Calculated properties

compound	symmetry	case	theory	remark	result	measured
beryllium- and titanium-codoped wurtzite AlN, with 8.33% and 8.33% of cation sites occupied, respectively	-	fully relaxed, single Al₄₀Be₄Ti₄N₄₈ SQS	r2SCAN	not checked against measurements	cell length a 3.111 Å; c lattice parameter 4.937 Å	-
Sr5Sn3	I4/mcm	-	r2SCAN	the structure isn't fully relaxed	cell length a 8.607 Å; unit-cell parameter c 16.436 Å	a = 8.54, c = 16.06 Å (diffraction)
La-substituted Ga₀.₇₅Sc₀.₂₅N in the layered hexagonal phase, kept flat, with La at 12.5% cation-site occupancy	-	fully relaxed, single Ga₃₀Sc₁₂La₆N₄₈ SQS	r2SCAN	not checked against measurements	cell length a 3.527 Å; c lattice parameter 4.789 Å	-
Hf₀.₅Zr₀.₅O₂ in the polar orthorhombic Pca2_1 structure with Y replacing 3.12% and Gd replacing 3.12% of the cations, charge-balanced by vacancies on 1.56% of the O sites	-	fully relaxed, single Hf₁₅Zr₁₅YGdO₆₃ SQS	r²SCAN+rVV10	not checked against measurements	cell length a 5.266 Å; lattice constant b 5.055 Å; c lattice parameter 5.092 Å	-
fluorite-type AuIn₂	-	-	PBEsol	-	cell length a 6.539 Å	a = 6.51 Å (CaF2 type)
sphalerite-structure AlN substituted with oxygen on 6.25% of the anion sites and compensating metal vacancies on 2.08% of the cation sites	-	Al₄₇N₄₅O₃ supercell, zero stress	LDA	not checked against measurements	cell length a 4.339 Å	-
Lu-substituted GaN in the layered hexagonal phase, kept flat, with Lu at 16.7% cation-site occupancy	-	epitaxially strained to the (0001) plane of the wurtzite phase at +2% biaxial strain, single Ga₄₀Lu₈N₄₈ SQS	LDA	not checked against measurements	cell length a 3.302 Å; c lattice parameter 4.796 Å	-
Gd-substituted wurtzite Al₀.₈₃Sc₀.₁₇N (16.7% cation-site substitution)	-	fully relaxed, single Al₃₂Sc₈Gd₈N₄₈ SQS	r²SCAN+rVV10	not checked against measurements	cell length a 3.310 Å; c lattice parameter 5.113 Å	-
ZnO in the NaCl (B1) structure containing 16.7% sodium and 16.7% aluminum on the metal sites	-	fully relaxed, single Zn₃₂Na₈Al₈O₄₈ SQS	r2SCAN	not checked against measurements	cell length a 4.260 Å	-
sphalerite-structure AlN:(Ca,Ti) with 12.5 at.% Ca and 12.5 at.% Ti relative to all cations	-	fully relaxed, single Al₃₆Ca₆Ti₆N₄₈ SQS	r²SCAN+rVV10	not checked against measurements	cell length a 4.497 Å	-
Ni2ScAl	Fm-3m	-	PBEsol	-	cell length a 5.9815 Å	a = 5.99 Å (MnCu2Al type)
Lu1 Pt2 Si2	I4/mmm	-	PBEsol	the lattice has imaginary phonons at 295 K in one or more functionals	cell length a 4.0955 Å; unit-cell parameter c 9.8115 Å	a = 4.095, c = 9.939 Å (diffraction)
magnesium- and tantalum-codoped wurtzite AlN, with 16.7% and 8.33% of cation sites occupied, respectively	-	fully relaxed, single Al₃₆Mg₈Ta₄N₄₈ SQS	LDA	not checked against measurements	cell length a 3.163 Å; c lattice parameter 4.986 Å	-
Hf-doped anatase TiO₂ (2 Hf replacing Ti per 8 f.u.)	-	single SQS, zero stress, space group C2/m, ideal anatase axes with a ≤ b	LDA	not checked against measurements; functionals give different space groups	a-axis length 3.789 Å; lattice parameter b 3.794 Å; unit cell parameter c 9.765 Å; cell volume divided by the number of formula units 35.10 Å3; max(abs(α − 90°), abs(β − 90°), abs(γ − 90°)) 0.1 deg	-
sphalerite-structure AlN:(Mg,Si) with 12.5 at.% Mg and 12.5 at.% Si relative to all cations	-	fully relaxed, single Al₃₆Mg₆Si₆N₄₈ SQS	PBEsol	not checked against measurements	cell length a 4.386 Å	-
In-substituted GaN in the layered hexagonal phase, kept flat, with In at 33.3% cation-site occupancy	-	epitaxially strained to the (0001) plane of the wurtzite phase at +2% biaxial strain, single Ga₃₂In₁₆N₄₈ SQS	r2SCAN	not checked against measurements	cell length a 3.370 Å; c lattice parameter 5.087 Å	-